First-principles data

a Pourbaix diagram (r2SCAN, with tabulated energies of ions and oxides) gives TaW₄ (No. 87) (pH: 0) a ΔG_pbx (pH 0, 0.3 V) of 2.86 eV atom⁻¹, a fraction of non-O, non-H atoms dissolved or released as gas at pH 0 and 0.3 V of 0.00 % and a volume of O-bearing solid corrosion products normalized to the volume of material consumed (pH 0, 0.3 V) of 3.3.

the study of a defect (r2SCAN, against HSE06's band edges) predicts that interstitial H in Ca2Pb2YInTe6 (C2/m) has an E_form (mid-gap Fermi level, growth conditions favoring the defect) of 1.14 eV.